{"formula": "NdO2", "sg": "Fm-3m, cubic", "case": "at 4 GPa", "xc": "HSEsol", "calculated energy band gap [eV]": 0.00}
{"formula": "ordered Co2Hf0.5Zr0.5Si2", "sg": "C2/m, monoclinic", "case": "+1.5% biaxial strain in the (100) plane", "xc": "DFT-PBEsol", "calculated energy band gap [eV]": 0.00}
{"formula": "K2NaAlF6", "sg": "Fm-3m, cubic", "xc": "DFT-PBEsol", "calculated energy band gap [eV]": 7.02}
{"formula": "SeS2", "sg": "C2, monoclinic", "case": "at 2 GPa", "xc": "GW (G0W0@PBE)", "calculated energy band gap [eV]": 1.69}
{"formula": "ordered PbS0.5Se0.5", "sg": "R-3m, rhombohedral", "case": "-0.5% uniaxial strain along [1-100]", "xc": "DFT (LDA)", "calculated energy band gap [eV]": 0.00, "experiment": "unstrained PbS0.5Se0.5 (alloy, Fm-3m): band gap 0.33 eV (300 K)"}
{"formula": "TaNbO5", "sg": "Pm, monoclinic", "xc": "GW (G0W0@PBE)", "calculated energy band gap [eV]": 3.06}
{"formula": "TeBr2", "sg": "P42/mnm, tetragonal", "case": "on the lattice of TeI2", "xc": "HSE06@PBE", "calculated energy band gap [eV]": 1.08}
{"formula": "ordered Sn0.5Si0.5O2", "sg": "C2, monoclinic", "case": "+0.75% uniaxial strain along [010]", "xc": "vdW-DF-C09", "calculated energy band gap [eV]": 2.95}
{"formula": "Sc3InGa2N6", "sg": "P3m1, trigonal", "case": "-3.6% biaxial strain in the (0001) plane, other dimensions held", "xc": "WC", "calculated energy band gap [eV]": 0.77}
{"formula": "Y2O3", "sg": "P21/m, monoclinic", "case": "+1.5% biaxial strain in the (010) plane, other dimensions held", "xc": "GLLB-SC", "calculated energy band gap [eV]": 5.93, "experiment": "unstrained Y2O3 (Ia-3): band gap 5.6 eV (approximate value)"}
{"formula": "ordered RuCl1.5Br1.5", "sg": "Amm2, orthorhombic", "case": "+0.8% biaxial strain in the (001) plane", "xc": "r2SCAN+rVV10", "calculated energy band gap [eV]": 0.00}
{"formula": "Heusler LiPd2Ge", "xc": "PW91", "calculated energy band gap [eV]": 0.00, "experiment": "band gap 0 eV (a metal, no gap)"}
{"formula": "MgO", "case": "-0.8% biaxial strain in the (001) plane", "xc": "DFT-PBEsol", "calculated energy band gap [eV]": 4.51, "experiment": "unstrained MgO (cubic, Fm-3m): band gap 7.5 eV"}
{"formula": "ZnAl2S4", "sg": "Fd-3m, cubic", "case": "+1.6% uniaxial strain along [110]", "xc": "GLLB-SC", "calculated energy band gap [eV]": 3.82, "experiment": "unstrained ZnAl2S4 (spinel, Fd-3m): band gap 3.42 eV"}
{"formula": "alpha-GeTe", "sg": "R3m, rhombohedral", "case": "+2% biaxial strain in the (0001) plane", "xc": "GW (G0W0@PBE)", "calculated energy band gap [eV]": 0.42, "experiment": "unstrained GeTe (R3m): optical gap 0.8 eV (crystalline, approximate absorption edge, probably Burstein-shifted above the true gap)"}
{"formula": "PdAuSn8", "sg": "C222", "case": "-1.5% biaxial strain in the (100) plane", "xc": "WC", "calculated energy band gap [eV]": 0.00}
{"formula": "Pb3CdSe4", "sg": "C2/m, monoclinic", "case": "-1.5% biaxial strain in the (100) plane", "xc": "rSCAN", "calculated energy band gap [eV]": 0.92}
{"formula": "ordered LiTa0.5Nb0.5O3", "sg": "P4/mmm, tetragonal", "xc": "DFT-PBE", "calculated energy band gap [eV]": 1.70}
{"formula": "ordered Mg0.5Zn0.5SnO3", "sg": "R3, rhombohedral", "xc": "HSE06@PBE", "calculated energy band gap [eV]": 3.76}
{"formula": "InSc5N6", "sg": "Cm, monoclinic", "case": "on the lattice of InGa5N6", "xc": "rSCAN", "remark": "doubtful: a control may not isolate what it is meant to, or may not be quite as described", "calculated energy band gap [eV]": 0.75}
{"formula": "Mg2SSe", "sg": "P-4m2", "case": "+1% biaxial strain in the (001) plane", "xc": "DFT-PBE", "calculated energy band gap [eV]": 2.47}
{"formula": "gray Se", "case": "+0.5% biaxial strain in the (0001) plane", "xc": "PBE+D3(BJ)", "remark": "doubtful: it relaxed to a cell whose proportions differ from the given one's by over 8%", "calculated energy band gap [eV]": 0.49, "experiment": "unstrained Se (P3121): band gap 1.8 eV (298 K)"}
{"formula": "monoclinic GaAlO3", "case": "-0.75% biaxial strain in the (001) plane", "xc": "PBE0@PBE", "calculated energy band gap [eV]": 5.98, "experiment": "GaAlO3 (alloy, R-3c): band gap 6.45 eV (film, XPS energy-loss onset)"}
{"formula": "TiMoAlC", "sg": "P-3m1, trigonal", "case": "+1% biaxial strain in the (0001) plane", "xc": "DFT-PBEsol", "calculated energy band gap [eV]": 0.00}